compound	space group	case	functional	remark	result	experiment
ordered Sn0.5Ge0.5N	Ima2	-	HSE06@PBE	-	theoretical direct band gap 2.152 eV	-
GaAlSc4N6	C2/m	-	r2SCAN+D3(BJ)	-	atomic volume 10.5 A^3/atom	-
Zn4CdMgO6	Pmm2	Mn_Zn (site 2 of 2), 1-in-8 replacement	GGA-PBE	-	net spin magnetic moment per cell 4.938 μB; largest atomic spin magnetic moment 4.595 μB	-
PbBr2	P63mc	-	DFT-LDA	-	theoretical band gap 2.18 eV	PbBr2 (Pnma): optical gap 3.97 eV (8 K, polarized reflectance)
Tl2AlInSe4	I-42m	-	GGA-PBEsol	-	electron effective mass m* 0.33 mₑ	-
Sc2InAlGaN5	Imm2	-	r²SCAN	-	hole eff. mass (directional harmonic avg.) 0.484 mₑ	-
TiTa2C3	Immm	(001) surface, t_film = 14.1 Å	GGA-PBEsol	doubtful: it includes the strain energy of another functional's geometry	E_surf 4.12 J/m²	-
PdCoFe2	P4/mmm	-	GGA-PBE	-	bulk elastic modulus 174 GPa	-
1T-PdTe2	-	(10-10) surface, t_film = 10.6 Å	GGA-PBEsol	-	theoretical band gap 0.00 eV	bulk PdTe2 (P-3m1): band gap 0 eV (a metal, no gap)
CoFeSc2O6	R3	-	PBEsol+U	-	largest atomic spin magnetic moment 4.252 μB	-
zinc-blende BeTe	-	(110) surface, t_film = 11.9 Å	HSE	-	ionization energy 5.72 eV	-
wurtzite AlN	P63mc	(10-10) surface, t_film = 10.8 Å	PET-OMAD-S (machine-learned potential)	-	E_surf 2.25 J/m²	-
CdS	R3m	Cu substituting for Cd, under -0.75% of biaxial strain in the (111) plane, 1 in 16	PBE+D3(BJ)	-	theoretical widest gap in the density of states around E_F 0.905 eV; theoretical E_gap (HOMO-LUMO) 0.000 eV	undoped CdS (hexagonal): band gap 2.5 eV (direct, bulk)
wurtzite AlAs	P63mc	(10-10) surface, 13.9 Å film	HSE03	-	theoretical band gap 1.96 eV	bulk AlAs (phase not stated): band gap 2.23 eV (4 K, indirect)
Ga3InN4	Cm	(010) surface, 5.0 Å film	HSE06@PBE	-	E_vac − E_CBM 4.42 eV	-
Ga5P3As2	R3m	(11-20) surface, 7.9 Å film	GGA-PBE	-	mean distance to the closest neighbouring atom 2.381 Å; slab thickness between the outermost nuclei 6.660 Å; shortest nearest-neighbor distance 2.345 Å	-
InAlPSb	R3m	-	PBEsol+D3(BJ)	doubtful: the gap is so narrow that the bands may be crossed or inverted	theoretical band gap 0.10 eV	-
ordered In0.5Ga0.5Se	R3m	two-dimensional crystal, 3-layer	SCAN	doubtful	ionization energy 5.28 eV	-
Nb3S4	P63/m	neutral C_i, supercell of 28 atoms, under niobium-rich conditions	DFT-LDA	doubtful: it includes the strain energy of another functional's geometry	energy of formation 2.69 eV	-
ordered Sn0.5Ge0.5Se2	P2/m	in-plane biaxial strain of +1.5%, (100) orientation ({0001} in the parent hexagonal cell)	PBE+D3(BJ)	-	lattice parameter a 5.779 Å; b-axis lattice constant 3.778 Å; c-axis lattice parameter 6.564 Å	-
PbSr2Cs3Cl9	P-3m1	-	GGA-PBEsol	-	ε_∞ (isotropic average) 2.868; n_avg (long-wavelength limit, mean over directions) 1.694; linear birefringence (e-ray index minus o-ray index) -0.006	-
SnPb4S3Te2	I4mm	-	GGA-PBE	without LO-TO splitting	highest phonon wavenumber at q = 0 (without LO–TO splitting) 203 cm^-1	-
Bi2NiPd	P-3m1	(10-10) surface, t_film = 3.7 Å	PET-OMat-S (machine-learned potential)	-	E_surf 0.57 J/m²	-
bcc Mo	-	neutral Vac_Mo, relative to the pure elements, supercell of 32 atoms	MACE-MPA-0 (machine-learned potential)	-	energy of formation 2.95 eV	Mo (Im-3m): vacancy formation energy 3.2 eV (monovacancy formation enthalpy, quenching)
Al6ThLu	P-6m2	neutral He_i, relative to the pure elements, supercell of 24 atoms	GGA-PBEsol	-	energy of formation 2.95 eV	-
TiWAl6	C2/m	Cd substituting for Al (next to 8 Al, 2 Ti and 2 W), 1 in 18	GGA-PBEsol	-	substitution energy E_sub 1.04 eV	-
ordered Mg0.2Cd0.6Hg0.2Te	Imm2	neutral Te_Cd (site 2 of 3), 30-atom host supercell	GGA-PBE	-	mean outward relaxation of the nearest neighbours around the defect 0.171 Å; max. displacement of host atoms 0.320 Å	-
ScNa3Cl6	P21/c	(010) surface, t_film = 14.4 Å	GGA-PBE	-	E_surf 0.25 J/m²	-
Ag2NaSbS4	I-42m	(100) surface, t_film = 12.1 Å	HSE06@PBE	-	E_vac − E_CBM 4.14 eV	-
ordered Sn0.5Ge0.5	F-43m	neutral Vac_Sn, supercell of 32 atoms, under tin-rich conditions	GGA-PBE	-	energy of formation 2.51 eV	-
KLiNb2O6	R3	-	DFT-LDA	doubtful: it includes the strain energy of another functional's geometry	mixing enthalpy with respect to R3c LiNbO3 and R3c KNbO3 57.74 meV atom⁻¹	-
GeSe2	Fdd2	(010) surface, 9.8 Å film	TPSS	doubtful: it includes the strain energy of another functional's geometry	E_surf 0.17 J/m²	-